Calculated properties

At the r2SCAN level, SnGeSi4 (Cm, #8) shows an atomic volume of 22.6 Å³ per atom.

At the optB88-vdW level, Nb7Au (P4/mmm, #123) shows an atomic volume of 18.2 Å³ per atom.

According to PBEsol, CaZrP (P4/nmm, #129) has an atomic volume of 21.4 Å³ per atom.

According to MACE-MPA-0 (machine-learned potential), LiPtIn2 (Fm-3m, #225) has an atomic volume of 18.1 Å³ per atom.

At the r2SCAN level, Ta4Nb4NiPd3 (I4mm, #107) (external pressure of 6 GPa) shows an atomic volume of 16.1 Å³ per atom.

According to GFN1-xTB (tight binding), ordered In0.6Al0.4P0.6As0.4 (Imm2, #44) (+1% (001) biaxial strain) has an atomic volume of 24.7 Å³ per atom.

According to PBEsol, Ta4MoC4 (I4/m, #87) has an atomic volume of 11.7 Å³ per atom.

According to r2SCAN+D3(BJ)-ATM, Hf2TiTe6 (P-3m1, #164) (+2% (0001) biaxial strain) has an atomic volume of 30.5 Å³ per atom.

According to PET-OMAD-S (machine-learned potential), Ti3CoIr2Al6 (Cmmm, #65) (external pressure of 5 GPa) has an atomic volume of 13.9 Å³ per atom.

At the PET-MAD-S 1.6 (machine-learned potential) level, GaBAsSb (Pmm2) (at 1.5 GPa) shows an atomic volume of 20.0 Å³ per atom.

According to r2SCAN, GdMnCo4 (F-43m, #216) (remark: not the ground state) has an atomic volume of 14.1 Å³ per atom.

According to PET-MAD-S 1.6 (machine-learned potential), copper zinc silicon sulfide (Pmn21, #31) (ε_[001] = +2.25%, uniaxial) has an atomic volume of 18.1 Å³ per atom. As measured, unstrained Cu2ZnSiS4 (Pmn21) has a volume of 18.26 Å³/atom (296 K, diffraction).